{"compound": "PbCd2Cl6", "space_group": "P-31m", "method": "hybrid DFT (HSE06)", "calculated min. direct gap [eV]": 4.55, "calculated band gap with SOC [eV]": 3.87, "calculated E_g^dir (with SOC) [eV]": 3.89}
{"compound": "Ta2O5", "space_group": "C2/m", "method": "hybrid DFT (HSE06)", "calculated min. direct gap [eV]": 4.64, "calculated band gap with SOC [eV]": 3.80, "calculated E_g^dir (with SOC) [eV]": 4.59, "observed": "Ta2O5 (Amm2): band gap = 4.0 eV (powder, diffuse reflectance); Ta2O5 (phase not stated): band gap = 3.9 eV"}
{"compound": "YbSb2O4Cl", "space_group": "P4/mmm", "method": "hybrid DFT (HSE06)", "calculated min. direct gap [eV]": 1.99}
{"compound": "baddeleyite-type ScOF", "method": "hybrid DFT (HSE06)", "calculated min. direct gap [eV]": 6.54, "calculated band gap with SOC [eV]": 6.40}